We ran r²SCAN+D4 on InAl3Sb4 [Cm] and found that its E_f is -0.22 eV per atom.

When AuPd2In [P4/mmm] is calculated with TPSS (remark: doubtful: it includes the strain energy of another functional's geometry), the E_f is -0.45 eV per atom.

We ran DFT-r2SCAN on CaIn2Te4 [I4/m, no. 87] and found that its E_f is -0.79 eV per atom.

We ran r²SCAN+D3(BJ) on FrAu2CuS2 [C2/m, no. 12] (remark: doubtful: it includes the strain energy of another functional's geometry) and found that its E_f is -0.56 eV per atom.

When Lu4C2SSe [P-6m2, no. 187] is calculated with DFT-PBEsol, the E_f is -1.29 eV per atom.

When Lu2NBi [P4/nmm, no. 129] is calculated with DFT-r2SCAN, the E_f is -1.44 eV per atom.

We ran DFT-HSE06 on CaRuPtSi2 [I-4m2, no. 119] and found that its E_f is -0.99 eV per atom.

We ran DFT-PBEsol on Ta3Mo5 [Amm2] and found that its E_f is -0.13 eV per atom.

We ran LAK on Ba2Au3Si [Pmm2, no. 25] (remark: doubtful: it includes the strain energy of another functional's geometry) and found that its E_f is -0.72 eV per atom.

We ran optB88-vdW on Sr2ZnAsBi [P21/m] (remark: doubtful: it includes the strain energy of another functional's geometry) and found that its E_f is -0.93 eV per atom.

When LiAgSe [Cmme, no. 67] is calculated with WC (remark: doubtful: it includes the strain energy of another functional's geometry), the E_f is -0.60 eV per atom.

We ran PET-OMat-S (machine-learned potential) on Nb3Pb [Cmcm, no. 63] and found that its E_f is 0.16 eV per atom. In experiments on Nb3Pb (Pm-3n), the formation enthalpy is -41.6 kJ/mol, or -0.1078 eV/atom (high-temperature direct synthesis calorimetry).

When KBrF2 [P63/mmc] is calculated with PET-MAD-S 1.6 (machine-learned potential), the E_f is -1.95 eV per atom.

When ScCuSe2 [Pnma, no. 62] is calculated with DFT-PBEsol, the E_f is -1.12 eV per atom.

When Zr3ZnAl2 [P4/mmm, no. 123] is calculated with DFT-r2SCAN, the E_f is -0.42 eV per atom.

When Mg2Hg2STe3 [Pmm2, no. 25] is calculated with MACE-MPA-0 (machine-learned potential), the E_f is -0.58 eV per atom.